crystal  space group  functional  remark  ΔH_f [eV per atom]  experimental value
BaZrO3 (barium zirconium oxide)  Cmmm  r2SCAN+D3(BJ)  -  -3.54  BaZrO3 (Pm-3m): formation enthalpy -1780 kJ/mol (298 K, Barin's thermochemical tables)
Sr-Pd-Pt-Pb compound Sr2PdPtPb6  Amm2  BEEF-vdW  doubtful: it includes the strain energy of another functional's geometry  -0.31  -
Zr3Ti3Ga2P  P-62m  DFT-r2SCAN  -  -0.83  -
La-Au-Cu compound La2Au3Cu  Pmm2  DFT-PBEsol  -  -0.66  -